DFT results

InGeP [P63mc], -4.5% biaxial strain parallel to (11-20), zero out-of-plane strain by HSE06 -> theoretical band gap Eg 0.00 eV
Ga2Al2PAs3 [P3m1], +2% uniaxial strain along [0001] by LC-ωPBE -> theoretical band gap Eg 6.08 eV
AgSb2Br12 [P-1], +2.4% biaxial strain in the (001) plane, other dimensions held by LDA -> theoretical band gap Eg 0.00 eV
Sr3V2O8 [C2], -0.8% biaxial strain in the (001) plane by SOGGA11 -> theoretical band gap Eg 3.81 eV [experimental value: unstrained Sr3V2O8 (rhombohedral, R-3m): optical gap 3.85 eV (fundamental absorption boundary, optical absorption)]
BaCu3Si [P4/nmm] by HSE06 -> theoretical band gap Eg 0.00 eV
tetragonal CaTiO3 [I4/mcm], +1.5% uniaxial strain along [110], other dimensions held by evGW0@r2SCAN -> theoretical band gap Eg 4.29 eV [experimental value: unstrained CaTiO3 (orthorhombic perovskite, Pnma): band gap 3.62 eV (powder, 300 K, UV-vis diffuse reflectance)]
Ag4Cl2IBr [Aem2] by r2SCAN0 -> theoretical band gap Eg 3.28 eV
Rh7Ni5 [Pmm2] by HSE06 -> theoretical band gap Eg 0.00 eV
In5GaP6 [P3m1], -2% biaxial strain in the (0001) plane by HSE06@PBE -> theoretical band gap Eg 1.29 eV
AlAsO4 [P1] by DD-r2SCANH -> theoretical band gap Eg 5.82 eV
Ca2Pd6Ga [C2/m] by HSE06 -> theoretical band gap Eg 0.00 eV
stannite Cu2HgSiTe4 [I-42m], at 3 GPa by PBEsol (remark: doubtful: the gap is so narrow that the bands may be crossed or inverted) -> theoretical band gap Eg 0.10 eV
SrBa3Ti4O12 [Amm2] by HSE06 -> theoretical band gap Eg 3.28 eV
ZrTi3B2 [P-1], (100) plane strained biaxially by -1.5% by HSE06 -> theoretical band gap Eg 0.00 eV
V4GaPb [P4/mmm] by PBEsol -> theoretical band gap Eg 0.00 eV
CdAsI [P21/m] by HSE06+D3(BJ) -> theoretical band gap Eg 0.00 eV
Mg2CdZnO4 [Pm], +1.6% uniaxial strain parallel to [100] by PBEsol -> theoretical band gap Eg 1.37 eV
YSc2Pd3 [P4/mmm] by PBEsol -> theoretical band gap Eg 0.00 eV
In4BNAs4 [R3m], on the lattice of In4BNP4 by HSE06 -> theoretical band gap Eg 0.00 eV
Cu2InBS4 [I-4] by HSE06 -> theoretical band gap Eg 2.48 eV
Hf7NbC2N2 [Pmm2] by HSE12s -> theoretical band gap Eg 0.00 eV
In2GaP2As [Immm], at 20 GPa by TASK -> theoretical band gap Eg 0.00 eV
MgSe2 [P63/mmc] by rev-vdW-DF2 -> theoretical band gap Eg 0.00 eV
Ba3OsSb2O6 [P-3m1] by HSE06 -> theoretical band gap Eg 0.00 eV